Calculated properties

Ag5As (R32), under biaxial strain of +1.6% in the (0001) plane / PBEsol / volume per atom 17 Å3/atom
InGa3Se2S2 (P3m1), +1.2% biaxial strain in the (10-10) plane / MACE-MPA-0+D3(BJ) (machine-learned potential) / volume per atom 25 Å3/atom
epsilon-titanium hydride / PET-OMat-S (machine-learned potential) / volume per atom 7 Å3/atom; vs measured: volume 7.25 Å³/atom (diffraction)
PtSeTe (P3m1) / PBE+D3(BJ) / volume per atom 22 Å3/atom
cubic NbSrO3, under biaxial strain of +0.5% in the (001) plane / WC / volume per atom 13 Å3/atom; vs measured: unstrained NbSrO3 (Pnma): volume 13.07 Å³/atom (diffraction)
ZrTiO4 (zirconium titanate) (P4/mmm) / PBE+D3(BJ)-ATM / volume per atom 10 Å3/atom
NbCs3O8 (I-42m) / MACE-MPA-0 (machine-learned potential) / volume per atom 20 Å3/atom
Co2Fe3 (Fmmm), under biaxial strain of -1% in the (100) plane / MEAM (force field) / volume per atom 11 Å3/atom
AlSc6YN8 (C2/m), +0.8% axial strain in the [001] direction / PBE / volume per atom 12 Å3/atom
RbGdMo2O8 (rubidium gadolinium bis(molybdate)) (C2/c) / PBE+U / volume per atom 14 Å3/atom
NbTaY3La3S14 (P1) / MACE-MPA-0 (machine-learned potential) / volume per atom 24 Å3/atom
AgSrSF (P4/nmm) / PBEsol / volume per atom 18 Å3/atom
chalcopyrite copper gallium telluride / PW91 / volume per atom 29 Å3/atom
Bi4S3Te3 (C2/m), under 3 GPa pressure / PBE+D3(BJ) / volume per atom 28 Å3/atom
Sn2CdMgO4 (Amm2) / MACE-MPA-0 (machine-learned potential) (remark: doubtful: it relaxed to a cell whose proportions differ from the given one's by over 8%) / volume per atom 17 Å3/atom
WAs2 (I4/mmm) / LDA / volume per atom 17 Å3/atom